DFT results

RPA@r2SCAN gives Li3NbO4 [I-42m] a ΔEf of -2.54 eV per atom.
HSE06 hybrid DFT predicts that D022 NbAl3 [I4/mmm] (-1% biaxial strain in the (110) plane) has a theoretical VBM–CBM gap of 0.00 eV. In experiments on unstrained NbAl3 (tI8 (Al3Ti type), I4/mmm), the band gap is 0 eV (a metal, no gap).
r2SCAN meta-GGA gives sodium tantalum oxide [Cmcm] a ΔEf of -2.93 eV per atom. When NaTaO3 (orthorhombic perovskite, Pnma) is measured, the formation enthalpy is -1378 kJ/mol (powder, 298 K, oxide melt solution calorimetry with thermochemical cycle).
SCAN predicts that lead tin sulfide (Pb₂SnS₃) [Immm] has a theoretical VBM–CBM gap of 0.19 eV.